We ran DFT-r2SCAN on Ga2Sn4BiAs [Aem2] (+3.6% biaxial strain in the (001) plane, other dimensions held) and found that its average nearest-neighbour interatomic distance is 2.758 Å, its smallest first-neighbour distance of gallium is 2.697 Å and its d_max from Ga to its first coordination shell is 2.755 Å.
When Al2S2Se3 [Cm] (uniaxially strained by +1% along [010]) is calculated with MGGAC, the electron effective mass m* is 0.73 m0.
When HfNbS8Zr2 [C222] is calculated with GFN1-xTB (tight binding), the calculated VBM–CBM gap is 0.00 eV.
When CaCl6CsSb [P312] (under biaxial strain of -0.5% in the (0001) plane) is calculated with MGGAC, the threshold energy for strong absorption (10 per micrometer) is 4.193 eV, the power reflection coefficient at 589 nm is 7.715 %, the refractive index n (λ = 589 nm) is 1.769, the k (589 nm) is 0.000, the refractive index n (λ = 193 nm) is 2.116 and the k (193 nm) is 0.644.
We ran DFT-PBEsol on AgFe8 [I4/mmm] (under biaxial strain of -3.6% in the (001) plane) and found that its cell volume per atom is 11.6 Å^3/atom.
When AgNiAl2 [Pmma] is calculated with PET-OMat-S (machine-learned potential), the formation energy per atom is -0.33 eV atom⁻¹.
When LiNbOsSn [F-43m] is calculated with DFT-PBEsol, the frequency of the lowest Γ-point optical mode (negative values denote imaginary frequencies) is 177.4 cm⁻¹, the mean high-frequency relative permittivity is 25.45, the orientationally averaged refractive index in the long-wavelength limit is 5.045 and the refractive index difference n_e − n_o is 0.000.
We ran DD-RSH-CAM on C10H6N2O4 [P-1] (at 3 GPa) and found that its calculated VBM–CBM gap is 3.62 eV.
When NaCl-type scandium phosphide is calculated with DFT-PBEsol, the calculated density is 3.487 g/cm³, the average nearest-neighbour interatomic distance is 2.625 Å, the cell parameter a is 5.249 Å and the avg. NN distance at the Sc site (6 neighbors) is 2.625 Å. In the lab, it shows a density of 3.365 g/cm³ (NaCl type, powder, x-ray density) and a = 5.309 Å (NaCl type, 298 K).
We ran DFT-r2SCAN on Cd2Se7Zn5 [R3m] and found that its calculated minimum direct band gap is 1.329 eV.
We ran AM05 on Ag2PbMo2O8 [R-3m] (remark: doubtful) and found that its electron effective mass m* is 1.38 m0.
When Ag2S3SeSnSr [P1] (uniaxially strained by -0.75% along [010]) is calculated with DFT-PBEsol, the cell volume per atom is 23.7 Å^3/atom.
When Cu3Ti2V2 [P3m1] is calculated with DFT-HSE06, the cell volume per atom is 13.5 Å^3/atom.
When AsIn6P4Sb [P3m1] (3 GPa) is calculated with DFT-r2SCAN, the cell parameter a is 4.197 Å, the lattice constant c is 20.82 Å, the calculated density is 5.278 g/cm³, the average nearest-neighbour interatomic distance is 2.559 Å, the smallest first-neighbour distance of indium is 2.530 Å and the d_max from In to its first coordination shell is 2.784 Å.
We ran OFR2 on zirconium dodecaboride (ZrB12) [Fm-3m] (under biaxial strain of +2.4% in the (111) plane, other dimensions fixed) and found that its DOS near E_F (about ±0.4 eV) is 0.106 states/eV per atom, its strain-induced change in total energy is 16.35 meV atom⁻¹ and its mean in-plane stress σ_∥ (positive = tensile) is 13.66 GPa.
We ran rev-vdW-DF2 on As5S4SbTe5 [P3m1] and found that its cell volume per atom is 25.0 Å^3/atom.
We ran MACE-MPA-0 (machine-learned potential) on Ge4La3Pd2 [C2/m] and found that its cell volume per atom is 23.8 Å^3/atom.
When Cl2CuOPt [C2/c] (fixed PdPtOCl2 cell) is calculated with DFT-r2SCAN (remark: doubtful: a missing or small moment may come from starting with too little spin, or none), the DOS near E_F (about ±0.2 eV) is 0.577 states/eV per atom.
We ran DFT-r2SCAN on GeSc2Te4 [I-4m2] and found that its calculated VBM–CBM gap is 0.46 eV.
We ran optPBE-vdW on infinite-layer NiO2Y [P4/mmm] and found that its DOS near E_F (about ±0.2 eV) is 0.335 states/eV per atom, its ⟨v_F⟩ is 4.670 10⁵ m/s and its near-E_F spin polarization is -10.41 %.
We ran TM on CoCuPd4W2 [P4/mmm] and found that its net magnetization is 0.42 μB/atom.
When Cr2FeO8Sr [P-3m1] is calculated with PBEsol+SOC, the DOS near E_F (about ±0.4 eV) is 0.265 states/eV per atom, the maximum site-projected spin moment is 3.530 μB and the largest single-atom μ_orb (magnitude) is 0.069 μB.
When ordered Ta0.75Nb0.25Co2Ga [Pm-3m] (opposite spins on successive (110) layers) is calculated with DFT-PBEsol, the cell volume per atom is 12.6 Å^3/atom.
When Ni3B2 [Immm] (-2% uniaxial strain along [001]) is calculated with DFT-r2SCAN, the calculated VBM–CBM gap is 0.00 eV.
We ran HSEsol on silver aluminum selenide (AgAlSe2) [P-4m2] and found that its threshold energy for strong absorption (10 per micrometer) is 3.582 eV, its power reflection coefficient at 589 nm is 19.70 %, its refractive index n (λ = 589 nm) is 2.593, its k (589 nm) is 0.091, its refractive index n (λ = 193 nm) is 2.538 and its k (193 nm) is 1.621. Measurements on AgAlSe2 (chalcopyrite, I-42d) find a refractive index of 2.47.
When Mg2O3Zn [I4/mmm] (under biaxial strain of +0.5% in the (100) plane) is calculated with DFT (LDA) (remark: doubtful), the orientationally averaged effective hole mass (harmonic average) is 0.804 m0.
We ran SevenNet-l3i5 (machine-learned potential) on BaS4SnSr [I4mm] and found that its formation energy per atom is -1.29 eV atom⁻¹.
We ran HSE03 on CaAg2S2 [P-3m1] (at 10 GPa) and found that its electron effective mass m* is 0.22 m0.
When C15 Co2Nb (uniaxially strained by +3% along [001]) is calculated with DFT-r2SCAN, the cell volume per atom is 12.5 Å^3/atom. In the lab, unstrained Co2Nb (Fd-3m) shows a volume of 12.95 Å³/atom (diffraction).
We ran DFT-PBEsol on Cd3SbCl3 [Pm-3m] (on the lattice of Cd3SbBr3) and found that its bulk elastic modulus is 34 GPa.
We ran DFT-r2SCAN on Ba2La2O5 [P21/c] (under biaxial strain of +0.75% in the (001) plane) and found that its cell volume per atom is 18.3 Å^3/atom.
We ran DFT-r2SCAN on Al3Cu4Ta [P4/mmm] and found that its lattice constant c is 12.70 Å.